At the r²SCAN level, Zr$_{3}$BeN [Cmcm] shows a magnetic moment of 0.00 μB per atom.

At the GGA-PBEsol level, Fe$_{4}$Co$_{5}$ [I4/mmm] shows an average phonon-limited current spin polarization of 94 %, a maximum current spin polarization in any direction (electron–phonon scattering only) of 95 %, a magnitude of the mean phonon-limited current spin polarization of 94 % and an e-ph-limited resistivity at 300 K, minimised over current direction of 2.62 uOhm cm.

According to r²SCAN, K$_{3}$Ag$_{9}$Sb$_{4}$S$_{12}$ [I$\bar{4}$] has an E$_{f}$ of -0.47 eV atom⁻¹.

At the r²SCAN level, Zn$_{3}$Ta$_{2}$O$_{8}$ [C2/c] shows a cell volume per atom of 12.3 A^3/atom. As measured, Zn3Ta2O8 (C2/c) has a volume of 12.26 Å³/atom (diffraction).

At the r²SCAN level, Ag2MgSnTe4 [I-42m] shows a modulus of rigidity (G) of 13 GPa and a Young modulus of 35 GPa.

According to r²SCAN, PbGeO3 [R-3] has a cell volume per atom of 16.1 A^3/atom. In experiments on PbGeO3 (P2/c), the volume is 15.95 Å³/atom (diffraction).

At the r²SCAN level, CaScPd$_{2}$ [P4/mmm] shows an E$_{f}$ of -0.81 eV atom⁻¹.

According to r²SCAN, Ir$_{2}$HfSi [Cmcm] has a crystallographic density D$_{x}$ of 16.03 g cm⁻³, an energy relative to the most stable decomposition products of 23 meV atom⁻¹, a cohesive energy of the solid of 7.32 eV atom⁻¹ and a Fermi-level density of states of 0.573 per eV per atom.

At the r²SCAN level, Li$_{2}$Ta$_{4}$O$_{11}$ [R$\bar{3}$c] shows a crystallographic density D$_{x}$ of 7.43 g cm⁻³, an energy relative to the most stable decomposition products of 31 meV atom⁻¹ and a cohesive energy of the solid of 6.88 eV atom⁻¹.

According to r2SCAN+U, NbV$_{3}$O$_{8}$ [Amm2] has a bulk modulus B of 201 GPa.

According to r²SCAN, Zr2B [R-3m] has an E$_{f}$ of -0.50 eV atom⁻¹.

According to AMSET without the carriers' screening of phonons (r2SCAN's bands fitted to HSE06's, without spin-orbit coupling), MgZnSi$_{2}$As$_{4}$ [I$\bar{4}$] (temperature: 600, bands: hse06, carriers: holes, doping: 19) has a p-type carrier mobility at 600 K computed with AMSET of 72 cm² V⁻¹ s⁻¹, an AMSET hole mobility along the second-best axis at 600 K of 65 cm² V⁻¹ s⁻¹, a ratio of POP to total scattering rate for holes in the pristine crystal at T = 600 K of 90 %, a polar optical phonon scattering rate of holes in the pure crystal at 600 K of 44.0 per ps, an AMSET carrier mobility at a p-type doping level of 10¹⁹ cm⁻³ and T = 600 K of 46 cm² V⁻¹ s⁻¹ and an AMSET-predicted p-type electrical conductivity at a carrier density of 10¹⁹ cm⁻³ and T = 600 K of 74 S/cm.